Calculations on Cd1 Na2 S3 Se1 Sn1 (P1) with r2SCAN meta-GGA yield a formation energy of -0.95 eV/atom.
Calculations on Li2 O3 Rb1 (Imm2) with r2SCAN meta-GGA yield a formation energy of -1.32 eV/atom.
With HSE06 hybrid DFT, we obtain for Ag1 Ga2 Li1 S4 (I-42m) (-1.2% biaxial strain in the (001) plane) a lattice constant a of 5.219 Å, a lattice constant c of 12.04 Å, a density of 3.873 g/cm³, a mean distance to the nearest neighbour of 2.338 Å, a shortest distance from Ag to its first shell of neighbours of 2.536 Å and a longest distance from Ag to its first shell of neighbours of 2.536 Å.
Calculations on C1 P4 Sn2 (Aea2) with PET-OMat-S (machine-learned potential) yield a formation energy of 0.38 eV/atom.
Calculations on Bi2 Ca3 (P-3m1) with PBEsol+U yield a volume of 33.9 Å³/atom.
With DFT (PBEsol), we obtain for Mn4Pd (I4/mmm) (remark: not the ground state) a density of states within about 0.2 eV of the Fermi level of 1.330 states/eV per atom, a spin polarisation near the Fermi level of 0.88 % and a largest spin moment on one atom of 1.371 μB.
With DFT (PBEsol), we obtain for Au2In3Ag (P-4m2) a lowest optical phonon at the zone centre (negative if imaginary) of 42.91 cm⁻¹, a resistivity from phonons at 300 K (in the basal plane) of 9.829 μΩ cm, a resistivity from phonons at 300 K (along c) of 11.43 μΩ cm, an electron-phonon coupling constant λ of 0.496 and an electrons' mean free path at 300 K of 10.98 nm.
Calculations on AuGaSe2 (P-4m2) (on the lattice of AgGaSe2) with HISS yield a calculated band gap of 0.43 eV.
With r2SCAN meta-GGA, we obtain for Ga1 Nb1 O4 (I-4) a lowest optical phonon at the zone centre (negative if imaginary) of 11.30 cm⁻¹, a mean electronic relative permittivity of 2.352, a long-wavelength refractive index (mean over directions) of 1.534 and a birefringence (extraordinary less ordinary index) of 0.000.
Calculations on Al2 Ge1 S1 (I-42d) with DFT (PBEsol) yield a hole mass (harmonic mean over directions) of 0.537 m_e.
With r2SCAN+SOC, we obtain for VCo (Pm-3m) (on the lattice of VRu) a calculated band gap of 0.00 eV.
Calculations on Ir1 Y1 (P6_3/mmc) with r2SCAN meta-GGA yield a volume of 22.9 Å³/atom. In experiments on Ir1 Y1 (Pm-3m), the volume is 19.65 Å³/atom (diffraction).
Calculations on Co1 Fe2 Ni1 P4 Pd4 (I-42m) (+4.5% shear strain between [100] and [001]) with HSE06 hybrid DFT yield a density of states within about 0.4 eV of the Fermi level of 0.224 states/eV per atom, an energy relative to the unstrained cell of 4.374 meV/atom and a shear stress of 2.595 GPa.
Calculations on Cu1 Ti1 (Cmmm) with DFT (PBEsol) yield a volume of 13.7 Å³/atom. Experiment gives Cu1 Ti1 (P4/mmm) a volume of 14.08 Å³/atom (diffraction).
Calculations on Cd5 Se3 Te2 (Imm2) with HSE06 hybrid DFT (remark: without LO-TO splitting) yield a highest zone-center phonon frequency of 188 cm-1.
Calculations on Ca1 Cl1 N1 Sr1 (P-3m1) with DFT (PBEsol) yield a lowest optical phonon at the zone centre (negative if imaginary) of 52.13 cm⁻¹, a mean electronic relative permittivity of 4.773, a long-wavelength refractive index (mean over directions) of 2.185 and a birefringence (extraordinary less ordinary index) of -0.096.